| crystal | space group | system | theory | remark | result | expt. |
|---|---|---|---|---|---|---|
| LaAl4 (101) surface | I4/mmm | - | r2SCAN meta-GGA | - | γ_surf 1.00 J/m² | - |
| OsSbS | P2_1/c | - | HSE06 hybrid DFT | - | N_v*K* for holes (HSE06) 3.1; smallest principal hole effective mass (HSE06) 0.95 m0; largest principal hole effective mass (HSE06) 2.92 m0; smallest HSE06 direct gap between the top two valence bands near the band edge 0.10 eV; assured HSE06 complexity factor for holes 1.1; assured HSE06 hole DOS effective mass 1.01 m0 | - |
| ordered Ge0.5Si0.5S2 | I-4 | - | an optimally tuned hybrid (PBE-based, with a spin-orbit correction) | - | theoretical direct–fundamental bandgap difference (optimally tuned hybrid functional) 0.24 eV | - |
| In3CrO6 | R-3 | - | r2SCAN+U+rVV10 | - | crystallographic density D_x 6.74 g/cm^3; energy above the convex hull of competing phases 13 meV per atom | - |
| Y3W(PO4)4 | P1 | - | r2SCAN meta-GGA | the magnetic order is undecided | max. atomic moment 1.38 μB; magnetization 0.13 T; magnetic energy difference ΔE = E_other − E_FM (lowest-energy other order) -1 meV per magnetic atom | - |
| CaNb2Ir2 | I4/mmm | - | r2SCAN meta-GGA | - | crystallographic density D_x 9.84 g/cm^3; energy above the convex hull of competing phases -8 meV per atom; cohesive energy E_c 6.39 eV/atom; DOS(E_F) 0.53 per eV per atom | - |
| ZrTiAs | Pnma | (001) surface | r2SCAN+rVV10 | - | work function Φ 3.89 eV | - |
| CaPtCd | Pnma | - | r2SCAN meta-GGA | - | total magnetic moment per atom 0.00 μB per atom | - |
| LaAsTe | Pnma | - | r2SCAN meta-GGA | - | crystallographic density D_x 6.54 g/cm^3; energy above the convex hull of competing phases -45 meV per atom; cohesive energy E_c 4.53 eV/atom | - |
| LaNiSbO | P4/nmm | - | r2SCAN meta-GGA | - | E_form -1.90 eV/atom | - |
| TaPt2 | Immm | - | r2SCAN meta-GGA | - | V/N 15.8 Å^3/atom | TaPt2 (Cmcm): volume = 15.90 Å³/atom (diffraction) |
| chalcopyrite BeSnAs2 | - | - | r2SCAN meta-GGA | - | DOS effective mass of electrons m_de 0.64 m0; hole density-of-states effective mass 0.75 m0; averaged hole mass from the r2SCAN meta-GGA 0.32 m0; smallest vertical gap to the next band up among states near the conduction band edge 0.11 eV; electron effective mass in the lightest direction 0.23 m0; electron effective mass in the heaviest direction 1.34 m0 | - |
| Cu2ZnSiS4 | Pmn21 | - | a learned potential, on slabs that it relaxed and DFT didn't | - | mean surface energy γ of the equilibrium morphology (slabs relaxed by ML force field, not by DFT) 0.52 J/m²; Wulff area fraction of the main facet family from slabs relaxed with a machine-learning potential but not with DFT 47 %; equilibrium crystal shape (ECS) flatness (slabs relaxed by ML potential, not DFT) 1.44; equilibrium morphology elongation (slabs optimised with an ML potential, not with DFT) 1.61; sphericity of the equilibrium crystal shape from slabs relaxed with a machine-learning potential rather than DFT 0.84 | - |
| Ti4CuO2 | P-3m1 | - | r2SCAN meta-GGA | - | total magnetic moment per atom 0.00 μB per atom | - |
| Sr16CrSi7O32 | P1 | - | r2SCAN0 | - | crystallographic density D_x 4.61 g/cm^3; energy above the convex hull of competing phases 2 meV per atom | - |
| PbGeS3 | P2_1/c | - | r2SCAN+rVV10 | - | V/N 24.9 Å^3/atom | - |
| SrRhSb | P21/c | - | r2SCAN+rVV10 | - | total magnetic moment per atom 0.00 μB per atom | - |
| Ti4VGa3 (114) surface | I4/mmm | - | r2SCAN meta-GGA | - | γ_surf 2.02 J/m² | - |
| Sc4AsS2 | Cmcm | - | r2SCAN+rVV10 | - | total magnetic moment per atom 0.00 μB per atom | - |
| Mg2InSbO6 | R3 | - | r2SCAN meta-GGA | - | crystallographic density D_x 5.66 g/cm^3; energy above the convex hull of competing phases -3 meV per atom; cohesive energy E_c 4.77 eV/atom | Mg2InSbO6 (rhombohedral Mg3TeO6 type, R-3): density = 5.43 g/cm³ (X-ray density) |
| chalcopyrite BeSiAs2 | - | - | r2SCAN, without spin-orbit coupling, at 300 K | - | DOS effective mass of electrons m_de 1.04 m0; hole density-of-states effective mass 0.97 m0 | - |
| UWC2 (111) surface | Pnma | - | r2SCAN meta-GGA | - | γ_surf 2.39 J/m² | - |
| α-germanium telluride | - | - | optB86b-vdW | - | theoretical E_g 0.53 eV | optical gap = 0.8 eV (crystalline, approximate absorption edge, probably Burstein-shifted above the true gap) |
| perrierite-type Sr4Ti5Si4O22 (311) surface | C2/m | - | r2SCAN meta-GGA | - | ionization energy 6.47 eV | - |